Computed values

C₆H₈N₁₀O₁₀ (No. 2), at a pressure of 6 GPa | DFT (LDA) | theoretical band gap 2.11 eV
Sc₄PdPtAl₂ (No. 25) | DFT-r2SCAN | density of states within about 0.2 eV of the Fermi level 0.740 states/eV per atom
Cr₄N (No. 221) | SevenNet-0 (machine-learned potential) | volume 10.9 Å³/atom
Mn₄Co₃Pt (No. 123), in the unit cell of Mn₄Co₃Ni | DFT-HSE06 (remark: doubtful: the cells may be in different spin or electronic states, so their differences needn't come from the stated change) | net moment 2.22 μB/atom
Sr2CuF6 (Cmce) | DFT-PBEsol | volume 14.8 Å³/atom; vs experimental value: volume 14.88 Å³/atom (diffraction)
GeO₂ (No. 12) | DFT-PBEsol | mean electron mass 0.54 m_e
PbCoS₂ (No. 129) | WC | net moment 0.12 μB/atom
LiCd₂GaS₄ (No. 82), +1.5% (001) biaxial strain | DFT-HSE06 | theoretical band gap 2.93 eV